Computed values

Task: estimate the PBEsol result for Ag<sub>2</sub>PbSnS<sub>4</sub> (space group C2/m) (uniaxial [100] strain of -0.8%).
Answer: unit-cell edge length a 12.38 Å, lattice parameter b 3.882 Å, c lattice constant 6.827 Å, density 6.909 g/cc, mean distance to the closest neighbouring atom 2.669 Å and shortest Ag nearest-neighbour distance 2.624 Å

Q: What does HSEsol give for TiSiC<sub>2</sub> (space group P6<sub>3</sub>mc)?
A: The calculated minimum vertical band gap is 1.657 eV.

Task: estimate the GW (G0W0@PBEsol) result for LiGaO2 (space group P4/mmm) (+1.6% uniaxial strain along [001]).
Answer: calculated minimum vertical band gap 3.276 eV
When unstrained LiGaO2 (Pna21) is measured, the band gap is 5.2 eV.

Q: What does LDA give for ZnSiN<sub>2</sub> (space group P3m1)?
A: The incompressibility is 198 GPa.

Task: estimate the PET-OMat-S (machine-learned potential) result for CdZrO2Se (space group P4/mmm).
Answer: lowest zone-center optical phonon frequency (negative if imaginary) -242.9 cm^-1

Task: estimate the r2SCAN+rVV10 result for VSnSe<sub>4</sub> (space group P-3m1) (remark: doubtful: it includes the strain energy of another functional's geometry).
Answer: ΔE<sub>f</sub> -0.58 eV atom⁻¹

Q: What does PBEsol+D3 give for Mg<sub>5</sub>ZnS<sub>6</sub> (space group C2/m)?
A: The calculated band gap E<sub>g</sub> is 1.78 eV.

Q: What does PBE give for a 2D sheet of ordered In<sub>0.5</sub>Ga<sub>0.5</sub>Te (remark: doubtful)?
A: The EA is 4.15 eV.

Task: estimate the HSE03 result for ordered CdS<sub>0.5</sub>Se<sub>0.5</sub> (space group P3m1).
Answer: calculated minimum vertical band gap 1.444 eV

Task: estimate the rSCAN result for ordered Ge<sub>0.5</sub>Si<sub>0.5</sub>O<sub>2</sub> (space group C2) (uniaxial [001] strain of -1.5%) (remark: doubtful).
Answer: directionally averaged hole effective mass (harmonic mean) 4.243 m_e

Task: estimate the PBE result for ordered In<sub>0.5</sub>Ga<sub>0.5</sub>P (space group Cm) (ε<sub>biax</sub> = +1% in the (001) plane).
Answer: calculated minimum vertical band gap 1.125 eV
In the lab, unstrained In0.5Ga0.5P (alloy, F-43m) shows a band gap of 1.9 eV (298 K, direct, random alloy (disordered Ga/In)).

Task: estimate the PBE result for Mo<sub>2</sub>PtAg (space group Pmm2) (uniaxial [001] strain of -2%).
Answer: volume 15.7 A^3/atom

Q: What does PBE0 give for K<sub>2</sub>CuSb (space group Cmcm) (ε<sub>biax</sub> = +1% in the (001) plane)?
A: The calculated band gap E<sub>g</sub> is 2.36 eV.

Task: estimate the PBEsol result for ScInGa2O6 (space group P-3m1) (-3% biaxial strain in the (10-10) plane, other dimensions held) (remark: without LO-TO splitting).
Answer: top zone-centre optical mode 737 cm^-1

Q: What does mBJ give for ScAuF<sub>4</sub> (space group R-3m)?
A: The calculated minimum vertical band gap is 2.521 eV.

Task: estimate the PBEsol result for cubic GeTe (space group Fm-3m).
Answer: G<sub>H</sub> 43.90 GPa, E<sub>Hill</sub> 103.3 GPa, energy difference ΔE with respect to the R3m phase 10.69 meV/atom, polycrystalline Poisson's ratio ν (Hill average) 0.177 and isotropic aggregate V<sub>P</sub> 4.253 km/s
Experimentally, GeTe (R3m) has a shear modulus of 23.4 GPa (ultrasonic pulse-echo time of flight), a Young's modulus of 50.9 GPa (resonant ultrasound spectroscopy at room temperature) and a Poisson's ratio of 0.27 (resonant ultrasound spectroscopy at room temperature). Experimentally, GeTe (rhombohedral, R3m) has a longitudinal speed of sound of 3.384 km/s (ceramic, 300 K, ultrasonic flaw detector).

Task: estimate the PBEsol result for Ru<sub>7</sub>Co (space group Amm2) (uniaxial [001] strain of +1%).
Answer: volume 13.0 A^3/atom

Task: estimate the non-SCC DFTB+LJ (tight binding) result for h-BN (uniaxial [1-100] strain of -2.4%, laterally clamped).
Answer: calculated band gap E<sub>g</sub> 3.44 eV
As measured, unstrained BN (hexagonal, P63/mmc) has a band gap of 5.8 eV (298 K).

Task: estimate the PBEsol result for Rb<sub>3</sub>Ge<sub>3</sub>Br<sub>2</sub>ClI<sub>6</sub> (space group Cm).
Answer: calculated minimum vertical band gap 0.510 eV

Q: What does PBE give for ordered Ga<sub>0.5</sub>Al<sub>0.5</sub>Sb (space group Pmc2<sub>1</sub>) (under +3.6% shear between [100] and [010]) (remark: without LO-TO splitting)?
A: The top zone-centre optical mode is 309 cm^-1.

Q: What does mBJ give for CdZnS2 (space group P3m1) (-2.4% biaxial strain in the (10-10) plane)?
A: The calculated band gap E<sub>g</sub> is 2.62 eV.

Task: estimate the PBE result for WMo3 (space group R-3m) (-2.4% uniaxial strain along [1-100]).
Answer: unit-cell edge length a 8.812 Å, c lattice constant 2.772 Å, density 12.42 g/cc, mean distance to the closest neighbouring atom 2.686 Å, shortest W nearest-neighbour distance 2.686 Å and longest W–neighbour distance in the first coordination sphere 2.772 Å

Task: estimate the PBE+U result for LiMnTaO<sub>4</sub> (space group P4<sub>3</sub>22).
Answer: largest atomic spin magnetic moment 4.580 μ_B

Q: What does SCAN give for ordered Ta<sub>2.5</sub>Nb<sub>0.5</sub>VC<sub>4</sub> (space group P2/m) (uniaxial [100] strain of +1.5%)?
A: The electronic DOS in a window of about ±0.4 eV centered on the Fermi energy is 0.378 states/eV per atom.